DFT results

[rev-vdW-DF2] rock-salt BaO (space group Fm-3m): bulk modulus = 75 GPa; vs expt.: bulk modulus = 74.06 GPa (298 K, isothermal)
[PBE] eitelite Na₂Mg(CO₃)₂: bulk modulus = 62 GPa; vs expt.: bulk modulus = 71.1 GPa (single crystal, synchrotron single-crystal XRD in a diamond-anvil cell to 13.7 GPa)
[vdW-DF-cx] chalcopyrite TlCuSe₂: lattice constant a = 5.876 Å, lattice constant c = 11.838 Å; vs expt.: a = 5.83, c = 11.6 Å (chalcopyrite, 298 K)
[SCAN] chalcopyrite zinc silicon diphosphide (space group I4̄2d): theoretical least direct gap = 1.55 eV; vs expt.: smallest direct gap = 3.03 eV (80 K, thermoreflection)
[PBEsol] hexagonal tantalum diboride: lattice constant c = 3.284 Å; vs expt.: a = 3.078, c = 3.265 Å (AlB2 type)
[r2SCAN] α-MoO3 (space group Pnma) (remark: the highest of several in any direction): LO phonon at Γ = 1061 cm⁻¹
[HSE06+D3] Mo2S3 (space group P21/m): volume = 15.6 Å³/atom; vs expt.: volume = 16.48 Å³/atom (diffraction)
[r2SCAN] hambergite (Be₂(BO₃)(OH)): static dielectric constant = 4.7
[r2SCANh] Ca₁₂Al₁₄O₃₃ (dodecacalcium hepta-aluminate) (space group I4̄), on the r2SCAN structure: theoretical least direct gap = 2.96 eV; vs expt.: Ca12Al14O33 (C12A7, I-43d): band gap = 7.0 eV
[r2SCAN+D3] geikielite (magnesium metatitanate) (space group R3̄) (remark: of the electrons alone, at long wavelengths): refractive index = 2.09, birefringence = 0.271; vs expt.: refractive index = 2.19 (geikielite (hexagonal), mean index)
[PBE+D3] Co₂TiSi (space group Fm3̄m): net magnetic moment = 0.50 μB/atom; vs expt.: saturation moment per atom = 0.49 μB (L2_1)
[PBE0] BaY₂ZnO₅ (space group Pnma): lattice constant a = 12.306 Å, lattice constant b = 5.696 Å, lattice constant c = 7.076 Å; vs expt.: a = 12.337, b = 5.709, c = 7.07 Å (powder X-ray Rietveld refinement, on the paper's own axes)
[PBE+D3] U₃Si (triuranium silicide) (space group I4/mcm): formation energy = -0.26 eV/atom; vs expt.: formation enthalpy = -105 kJ/mol (at 298 K, by calorimetry)
[r2SCAN] ZrI3 (space group Pmmn): cohesive energy = 3.50 eV per atom
[PBEsol] chalcopyrite magnesium silicon diphosphide: volume = 20.7 Å³/atom; vs expt.: volume = 20.65 Å³/atom (diffraction)
[r2SCAN0] In₄(P₂S₆)₃ (space group P2₁/c): lattice constant a = 7.095 Å, lattice constant b = 10.553 Å, lattice constant c = 18.298 Å, cell angle β = 106.73 degrees